DFT results

half-Heusler BiPdSc (F-43m, no. 216) by r2SCAN+rVV10 → bulk modulus 100 GPa
InRh2La (Fm-3m, no. 225) by GGA-PBE → bulk modulus 110 GPa
BaTl (Pm-3m) by r²SCAN → bulk modulus 25 GPa
UO3 (P2/m) by r²SCAN → bulk modulus 72 GPa
Ba2LuWO6 (I4/mmm) by r2SCAN+U → bulk modulus 156 GPa
AgMgGd (P-62m, no. 189) by GGA-PBE → bulk modulus 52 GPa
Nb2ScB4 (Immm, no. 71) by r²SCAN → bulk modulus 244 GPa
FeW2B2 (P4/mbm, no. 127) by r²SCAN → bulk modulus 318 GPa
PrSiB3 (I41/amd, no. 141) by GGA-PBE → bulk modulus 140 GPa
V5N4 (I4/m, no. 87) by r²SCAN → bulk modulus 224 GPa
PdZrGe (P-62m, no. 189) by r²SCAN → bulk modulus 158 GPa
Ba2ScHO3 (I4mm) by r²SCAN → bulk modulus 81 GPa
Cs2Ta2VO8 (P4bm) by r2SCAN+U → bulk modulus 104 GPa
IrOsB2 (Pmm2, no. 25) by r²SCAN → bulk modulus 349 GPa
Li4GdHg4 (I4/mmm) by r²SCAN → bulk modulus 38 GPa
ThCr2Si2-type Ir2LuSi2 by r²SCAN → bulk modulus 197 GPa
HfPtSb (F-43m) by r²SCAN → bulk modulus 136 GPa
RhPd2Te2 (Cmcm, no. 63), no spin by r²SCAN → bulk modulus 125 GPa
CoReP (Pnma, no. 62) by r²SCAN → bulk modulus 290 GPa
TaTi4P5 (R-3m, no. 166) by r²SCAN → bulk modulus 151 GPa
NaH2F3 (P21/m) by GGA-PBE → bulk modulus 19 GPa
β-Al2Ca3N4 by r²SCAN → bulk modulus 121 GPa
HgIBr (P21, no. 4) by r2SCAN+rVV10 → bulk modulus 12 GPa
ThPdPb (P-62m) by r²SCAN → bulk modulus 101 GPa
CrB (Cmcm), no spin by r²SCAN → bulk modulus 320 GPa; vs observed: CrB (Cmcm): bulk modulus = 269 GPa (powder, X-ray diffraction under hydrostatic compression)
zircon-type ScPO4 (I41/amd, no. 141) by r²SCAN → bulk modulus 171 GPa
RbNi3AlO8 (Cm) by r2SCAN+rVV10 → bulk modulus 175 GPa
CuLu2TlS4 (P2/m, no. 10) by r2SCAN+rVV10 → bulk modulus 64 GPa
rock-salt HoSe (Fm-3m) by r²SCAN → bulk modulus 91 GPa
Lu2Hf2BS3 (P63/mmc) by GGA-PBE → bulk modulus 118 GPa
Co2Pa3 (R-3, no. 148) by r²SCAN → bulk modulus 128 GPa
TiTl4Se4 (P21/c, no. 14) by r2SCAN+rVV10 → bulk modulus 22 GPa